PBE+D3(BJ) predicts that a Cl substitutional on S (ClS) (site 3 of 4) in ordered MoSSe0.25Te0.75 [P3m1] (Cl doping level: 8.33%) has a lattice constant a of 3.291 Å, a lattice constant c of 25.56 Å, a mean distance from the doped site to its 3 nearest neighbours of 2.509 Å and a change in volume per atom of 0.051 %.

DFT-PBEsol predicts that a Bi substitutional on Ge (BiGe) in beta-Ge3N4 [P63/m] (1-in-12 replacement) has a lattice constant a of 8.111 Å, a lattice constant c of 3.148 Å, a mean distance from the doped site to its 4 nearest neighbours of 2.146 Å and a change in volume per atom of 3.217 %.

DFT-PBEsol gives ordered Sn0.8Ge0.2Se0.2Te0.8 [Cm] a lattice constant a of 7.513 Å, a lattice constant b of 4.337 Å, a lattice constant c of 18.05 Å and a β of the conventional cell of 98.01 °.

DFT-PBEsol gives a (001) slab of PtAl (around 7 Å in thickness) a lattice constant a of 4.868 Å, a lattice constant b of 4.868 Å, a mean distance to the nearest neighbour of 2.523 Å and a height between the outermost atoms of 5.564 Å.

DFT-PBE gives ordered Ge0.25Si0.75O2 [P2/m] a lattice constant a of 4.295 Å, a lattice constant b of 2.745 Å and a lattice constant c of 8.616 Å.

DFT-PBE gives ordered Si0.5Ge0.5 [P21/m] (biaxially strained by -1.2% in the (001) plane ({110} in cubic notation)) a lattice constant a of 5.532 Å, a lattice constant b of 3.925 Å and a lattice constant c of 7.984 Å.

DFT-PBEsol gives Na3AgO [Pm-3m] a lattice constant a of 4.598 Å, a density of 3.294 g/cm³, a mean distance to the nearest neighbour of 2.489 Å and a mean distance from Ag to its 12 nearest neighbours of 3.251 Å.

DFT-PBEsol predicts that CdSiMoO6 [P312] has a lattice constant a of 4.931 Å and a lattice constant c of 4.773 Å.

When Na5CoSO2 (P4/mmm) is measured, a = 4.598, c = 8.056 Å (diffraction). DFT-PBE predicts that Na5CoSO2 [P4/mmm] has a lattice constant a of 4.630 Å and a lattice constant c of 8.030 Å.

DFT-PBEsol predicts that Ru2ZnSi [P4/mmm] has a lattice constant a of 2.910 Å, a lattice constant c of 6.027 Å, a density of 9.615 g/cm³, a mean distance to the nearest neighbour of 2.517 Å and a shortest distance between two atoms of 2.481 Å.

DFT-PBE gives ZrSiC2 [P3m1] a lattice constant a of 3.323 Å and a lattice constant c of 16.85 Å.

DFT-PBEsol gives InGa2N3 [I-4m2] a lattice constant a of 3.282 Å and a lattice constant c of 14.07 Å.